Simulation summary

crystal  space group  system  experiment  method  remark  result
WMoGeSi3  Amm2  -  -  r2SCAN meta-GGA  -  density of states within about 0.2 eV of the Fermi energy 0.077 states/eV per atom
WSiC2  P3m1  Bi substituting for Si (site 1 of 2), 1 in 8  -  DFT (PBE)  -  density of states within about 0.4 eV of the Fermi energy 0.303 states/eV per atom
AgAu2Mg3Y3  Amm2  -  -  r2SCAN meta-GGA  -  density of states within about 0.4 eV of the Fermi energy 0.779 states/eV per atom
GaLuO3  R3c  -  -  DFT (PBEsol)  doubtful  mean interatomic distance between lutetium and its 6 nearest neighbouring atoms 2.210 angstrom
Al5AsP4  R3m  substitutional S on the As site (S_As), 1 in 4  -  DFT-LDA  -  energy of substitution -0.42 eV
NiPdSi2  Pmc21  -  -  PET-OMat-S (machine-learned potential)  -  atomic volume 13.5 A^3/atom
magnesium oxide  P42/mnm  (100) surface, 11.1 Å film  MgO (NaCl structure, Fm-3m): surface energy 1.2 J/m² ((100) face, cleavage)  MACE-MPA-0 (machine-learned potential)  -  surface energy σ 0.96 J m-2
body-centered tetragonal zinc oxide  -  -  ZnO (P63mc): band gap 3.4 eV  HSE06@PBE  -  calculated energy band gap 2.58 eV
YOH  P4/nmm  -  YOH (fcc): optical gap 3.6 eV (film, direct allowed transitions, approximate value)  DFT-LDA  -  calculated energy band gap 1.76 eV
AlO6Ti3  R3  -  -  DFT (PBEsol)  -  density of states within about 0.4 eV of the Fermi energy 0.562 states/eV per atom
Pb3GeSi8  Cm  -  -  MACE-MPA-0 (machine-learned potential)  -  formation energy 0.28 eV atom⁻¹
AsGa3NP  P3m1  substitutional Si on the P site (Si_P), 1 in 4  -  DFT (PBE)  -  lattice parameter a 3.732 angstrom; unit-cell parameter c 9.318 angstrom; doped-site bond distance d_avg, averaged over the 4 nearest neighbours 2.360 angstrom; volume change per atom 0.354 %
AlGa2P2Sb  P3m1  -  -  DFT (PBEsol)  -  lattice parameter a 4.015 angstrom; unit-cell parameter c 9.835 angstrom
Ti3CN2  I4/mmm  (001) surface, 19.1 Å film  -  DFT (PBEsol)  -  work function φ 3.05 eV
TiW7  Cmmm  substitutional Ta on the W site (Ta_W) (site 1 of 4), 14.3% Ta  -  r2SCAN+D3(BJ)-ATM  -  density of states within about 0.4 eV of the Fermi energy 0.640 states/eV per atom
Sr2CuO3  Immm  neutral Sr vacancy, 30-atom cell  -  DFT (PBE)  -  average nearest-neighbor outward relaxation at the defect site 0.181 angstrom; largest displacement of a host atom 0.204 angstrom